{"formula": "LiAl2NbO6", "sg": "R3", "xc": "GW (G0W0@r²SCAN)", "theoretical smallest valence-to-conduction band gap at the same k-point [eV]": 5.774}
{"formula": "NaMg2AlTe4", "sg": "I-42m", "xc": "hybrid DFT (HSE06)", "theoretical smallest valence-to-conduction band gap at the same k-point [eV]": 3.051}
{"formula": "YAl3O6", "sg": "R3", "case": "+0.75% uniaxial strain along [0001]", "xc": "hybrid DFT (HSE06)", "theoretical smallest valence-to-conduction band gap at the same k-point [eV]": 6.982, "elastic strain energy [meV per atom]": 0.486, "uniaxial stress σ (positive in tension) [GPa]": 2.191}
{"formula": "SiO2", "sg": "P6322", "case": "+2.25% shear strain between [11-20] and [1-100]", "xc": "TPSSh", "theoretical smallest valence-to-conduction band gap at the same k-point [eV]": 6.865, "elastic strain energy [meV per atom]": 1.304, "tangential stress [GPa]": 1.135, "experiment": "unstrained SiO2 (P42/mnm): optical gap 8.75 eV (single crystal, 290 K, optical absorption threshold)"}
{"formula": "ordered InP0.8Sb0.2", "sg": "Imm2", "case": "-3.6% biaxial strain in the (100) plane, other dimensions held", "xc": "hybrid DFT (HSE06)", "theoretical smallest valence-to-conduction band gap at the same k-point [eV]": 1.193}
{"formula": "Ti2Rh2AsP", "sg": "P-4m2", "xc": "optB88-vdW", "theoretical smallest valence-to-conduction band gap at the same k-point [eV]": 0.884}
{"formula": "Hf3SeS5", "sg": "R3", "xc": "rev-vdW-DF2", "theoretical smallest valence-to-conduction band gap at the same k-point [eV]": 1.453, "experiment": "Hf3SeS5 (alloy, P-3m1): band gap 1.73 eV (300 K, optical absorption edge)"}
{"formula": "HfTiN2O", "sg": "I4mm", "case": "+1.6% biaxial strain in the (110) plane, other dimensions held", "xc": "DFT (r2SCAN)", "theoretical smallest valence-to-conduction band gap at the same k-point [eV]": 1.665}